DFT results

| crystal | symmetry | experimental value | functional | remark | result |
|---|---|---|---|---|---|
| Mn4O5(OH)3 | P1 | - | r2SCAN+U | - | maximum local magnetic moment 3.40 μ_B; magnetic energy difference ΔE = E_other − E_FM (lowest-energy other order) 14 meV per magnetic atom |
| CoFeC2N6H12S4 | P1 | - | r2SCAN+rVV10 | the magnetic order is undecided | maximum local magnetic moment 3.27 μ_B; saturation magnetisation μ_0M_s 0.04 T; magnetic energy difference ΔE = E_other − E_FM (lowest-energy other order) -276 meV per magnetic atom |
| LiMnAs | P4/nmm | ordered moment 3.72 μB (tetragonal, antiferromagnetic, for Mn, 1.6 K, neutron powder diffraction) | r2SCAN+rVV10 | - | maximum local magnetic moment 4.01 μ_B; saturation magnetisation μ_0M_s 0.00 T; magnetic energy difference ΔE = E_other − E_FM (lowest-energy other order) -435.5 meV per magnetic atom |
| BiFeO3 | P4mm | BiFeO3 (R3c): ordered moment 3.8 μB (for Fe, approximate); BiFeO3 (rhombohedral perovskite): saturation magnetisation 0.00616 T (weak ferromagnetism of antiferromagnet, polycrystalline film on glass) | r2SCAN+U | - | maximum local magnetic moment 3.73 μ_B; saturation magnetisation μ_0M_s 0.00 T; magnetic energy difference ΔE = E_other − E_FM (lowest-energy other order) -139 meV per magnetic atom |
| PbBiFeMoO6F | Cc | - | r2SCAN+rVV10 | - | maximum local magnetic moment 3.77 μ_B; saturation magnetisation μ_0M_s 0.00 T; magnetic energy difference ΔE = E_other − E_FM (lowest-energy other order) -102 meV per magnetic atom |
| NbMo3Fe4Si3P | Pm | - | DFT (r2SCAN) | - | maximum local magnetic moment 2.32 μ_B; saturation magnetisation μ_0M_s 0.02 T; spin polarization ratio at the Fermi energy (absolute value) 5 %; magnetic energy difference ΔE = E_other − E_FM (lowest-energy other order) -36 meV per magnetic atom |
| MnAu6Zn | Cm | - | DFT (r2SCAN) | - | maximum local magnetic moment 4.23 μ_B; saturation magnetisation μ_0M_s 0.00 T; spin polarization ratio at the Fermi energy (absolute value) 0.00 %; magnetic energy difference ΔE = E_other − E_FM (lowest-energy other order) -35 meV per magnetic atom |
| Ni2Zr(CN2)N2 | R-3m | - | r2SCAN+rVV10 | - | maximum local magnetic moment 1.39 μ_B; saturation magnetisation μ_0M_s 0.00 T; magnetic energy difference ΔE = E_other − E_FM (lowest-energy other order) -49 meV per magnetic atom |
| Mo3Mn6InSi2 | Immm | - | DFT (r2SCAN) | - | maximum local magnetic moment 3.31 μ_B; saturation magnetisation μ_0M_s 0.00 T; spin polarization ratio at the Fermi energy (absolute value) 0.00 %; magnetic energy difference ΔE = E_other − E_FM (lowest-energy other order) -45.4 meV per magnetic atom |
| MnCoIrSi | P4/nmm | - | DFT (r2SCAN) | - | maximum local magnetic moment 3.41 μ_B; saturation magnetisation μ_0M_s 1.19 T; spin polarization ratio at the Fermi energy (absolute value) 100 %; magnetic energy difference ΔE = E_other − E_FM (lowest-energy other order) 82 meV per magnetic atom |
| CoHfSnO6 | P42nm | - | r2SCAN+U+rVV10 | - | maximum local magnetic moment 0.95 μ_B; saturation magnetisation μ_0M_s 0.00 T; magnetic energy difference ΔE = E_other − E_FM (lowest-energy other order) -6 meV per magnetic atom |
| Ba2CuSe3 | Pnma | - | DFT (r2SCAN) | the magnetic order is undecided | maximum local magnetic moment 0.17 μ_B; saturation magnetisation μ_0M_s 0.00 T; spin polarization ratio at the Fermi energy (absolute value) 0.00 %; magnetic energy difference ΔE = E_other − E_FM (lowest-energy other order) -2 meV per magnetic atom |
| CoInTeO5 | P-1 | - | r2SCAN+U+rVV10 | - | maximum local magnetic moment 2.57 μ_B; saturation magnetisation μ_0M_s 0.00 T; magnetic energy difference ΔE = E_other − E_FM (lowest-energy other order) -19 meV per magnetic atom |
| K2MoCrAs2 | P-6 | - | DFT (r2SCAN) | the magnetic order is undecided | maximum local magnetic moment 2.85 μ_B; saturation magnetisation μ_0M_s 0.05 T; spin polarization ratio at the Fermi energy (absolute value) 24 %; magnetic energy difference ΔE = E_other − E_FM (lowest-energy other order) -11 meV per magnetic atom |
| ScCr2Co | P4mm | - | DFT (r2SCAN) | - | maximum local magnetic moment 3.06 μ_B; saturation magnetisation μ_0M_s 0.00 T; spin polarization ratio at the Fermi energy (absolute value) 0.00 % |
| Ti3VN4 | Pm-3m | - | r2SCAN-L | - | maximum local magnetic moment 1.43 μ_B; saturation magnetisation μ_0M_s 0.00 T; spin polarization ratio at the Fermi energy (absolute value) 0.00 % |
| Nb2MnCoSi2 | Pmc2_1 | - | DFT (r2SCAN) | - | maximum local magnetic moment 2.91 μ_B; saturation magnetisation μ_0M_s 0.00 T; spin polarization ratio at the Fermi energy (absolute value) 0.00 %; magnetic energy difference ΔE = E_other − E_FM (lowest-energy other order) -32 meV per magnetic atom |
| FeInIrS5 | P2/m | - | r2SCAN+rVV10 | - | maximum local magnetic moment 3.40 μ_B; saturation magnetisation μ_0M_s 0.00 T; magnetic energy difference ΔE = E_other − E_FM (lowest-energy other order) -280 meV per magnetic atom |
| NiPd3Cu2 | Cmmm | - | DFT-PBEsol | - | maximum local magnetic moment 0.80 μ_B; saturation magnetisation μ_0M_s 0.19 T; spin polarization ratio at the Fermi energy (absolute value) 57 %; magnetic energy difference ΔE = E_other − E_FM (lowest-energy other order) 11 meV per magnetic atom |
| Ca5Nb3O12 | P-1 | - | DFT (r2SCAN) | - | maximum local magnetic moment 0.29 μ_B; saturation magnetisation μ_0M_s 0.00 T; magnetic energy difference ΔE = E_other − E_FM (lowest-energy other order) -33 meV per magnetic atom |
| KBaLaTi2ReO9 | P4mm | - | r2SCAN+U | - | maximum local magnetic moment 0.96 μ_B; saturation magnetisation μ_0M_s 0.00 T; spin polarization ratio at the Fermi energy (absolute value) 0.00 %; magnetic energy difference ΔE = E_other − E_FM (lowest-energy other order) -200 meV per magnetic atom |
| MnRhBe2 | Fm-3m | - | DFT (r2SCAN) | - | maximum local magnetic moment 3.31 μ_B; saturation magnetisation μ_0M_s 0.92 T; spin polarization ratio at the Fermi energy (absolute value) 48 %; magnetic energy difference ΔE = E_other − E_FM (lowest-energy other order) 49 meV per magnetic atom |
| Y2ZnRuO6 | P2_1/m | - | DFT (r2SCAN) | the magnetic order is undecided | maximum local magnetic moment 1.17 μ_B; saturation magnetisation μ_0M_s 0.19 T; magnetic energy difference ΔE = E_other − E_FM (lowest-energy other order) 0.0 meV per magnetic atom |
| Fe2PdAg | Pmma | - | DFT (r2SCAN) | the magnetic order is undecided | maximum local magnetic moment 3.16 μ_B; saturation magnetisation μ_0M_s 1.19 T; spin polarization ratio at the Fermi energy (absolute value) 43 %; magnetic energy difference ΔE = E_other − E_FM (lowest-energy other order) 0.0 meV per magnetic atom |
| Ca2Fe3IrGe4 | P1 | - | DFT (r2SCAN) | - | maximum local magnetic moment 2.67 μ_B; saturation magnetisation μ_0M_s 0.00 T; spin polarization ratio at the Fermi energy (absolute value) 0.00 %; magnetic energy difference ΔE = E_other − E_FM (lowest-energy other order) -44 meV per magnetic atom |
| ScNbMn4 | R3m | - | r2SCAN+rVV10 | - | maximum local magnetic moment 3.03 μ_B; saturation magnetisation μ_0M_s 0.54 T; spin polarization ratio at the Fermi energy (absolute value) 41 % |
| Na4Li2Co2O5 | P42/mnm | - | r2SCAN+U | - | maximum local magnetic moment 2.28 μ_B; saturation magnetisation μ_0M_s 0.00 T; magnetic energy difference ΔE = E_other − E_FM (lowest-energy other order) -104 meV per magnetic atom |
| VSCl | P21/m | - | r2SCAN+rVV10 | the magnetic order is undecided | maximum local magnetic moment 1.72 μ_B; saturation magnetisation μ_0M_s 0.39 T; magnetic energy difference ΔE = E_other − E_FM (lowest-energy other order) 0.0 meV per magnetic atom |
| ZrTaV2Se6 | P2_1/m | - | r2SCAN+rVV10 | the magnetic order is undecided | maximum local magnetic moment 1.77 μ_B; saturation magnetisation μ_0M_s 0.19 T; spin polarization ratio at the Fermi energy (absolute value) 13 %; magnetic energy difference ΔE = E_other − E_FM (lowest-energy other order) 0.7 meV per magnetic atom |
| VPd5Cu2 | P4/mmm | - | DFT (r2SCAN) | - | maximum local magnetic moment 1.47 μ_B; saturation magnetisation μ_0M_s 0.00 T; spin polarization ratio at the Fermi energy (absolute value) 0.00 %; magnetic energy difference ΔE = E_other − E_FM (lowest-energy other order) -69 meV per magnetic atom |
| Y2FeS5 | P2_1/c | - | r2SCAN+rVV10 | - | maximum local magnetic moment 3.51 μ_B; saturation magnetisation μ_0M_s 0.00 T; magnetic energy difference ΔE = E_other − E_FM (lowest-energy other order) -221 meV per magnetic atom |
| Cr2CoGa | P2/m | Cr2CoGa (phase not stated): saturation magnetisation 0.0528 T (possibly incomplete atomic order) | DFT (r2SCAN) | - | maximum local magnetic moment 3.10 μ_B; saturation magnetisation μ_0M_s 0.00 T; spin polarization ratio at the Fermi energy (absolute value) 0.00 % |